| formula | symmetry | system | method | remark | result | measured |
|---|---|---|---|---|---|---|
| VNbO4 | I-4m2 | - | PBEsol | - | magnetic moment 0.30 μB per atom | - |
| ordered AlSe$_{0.875}$S$_{0.125}$ | Cm, #8 | - | MACE-MPA-0+D3(BJ) (machine-learned potential) | - | bulk modulus 34 GPa | - |
| YCd$_{2}$ | P6/mmm, #191 | +1.5% biaxial strain in the (11-20) plane | PBE | - | volume 25.1 Å³ per atom | unstrained YCd2 (P-3m1): volume 24.09 Å³/atom (diffraction) |
| TaNb2N3 | Pmn21 | +0.8% biaxial strain in the (001) plane | r2SCAN | - | lattice constant a 2.972 Å; lattice constant b 8.712 Å; lattice constant c 5.085 Å; density 10.31 g/cm³; mean distance to the nearest neighbour 2.229 Å; shortest distance from Nb to its first shell of neighbours 2.228 Å | - |
| RuRh | C2, #5 | +1% biaxial strain in the (010) plane | PBE | - | density of states within about 0.2 eV of the Fermi level 1.012 states/eV per atom | - |
| WMoS$_{2}$Se$_{2}$ | Pm, #6 | - | GW (G0W0 from PBE) | doubtful | theoretical band gap 1.13 eV | WMoS2Se2 (alloy, P63/mmc): optical gap 1.74 eV (nanostructure, UV-Vis absorbance) |
| WAsI | P$\bar{6}$m2, #187 | - | rev-vdW-DF2 | - | volume 21.5 Å³ per atom | - |
| Cu2AuAl | Fm-3m | - | PBEsol | - | density of states within about 0.2 eV of the Fermi level 0.258 states/eV per atom; mean Fermi velocity 12.47 10⁵ m/s | - |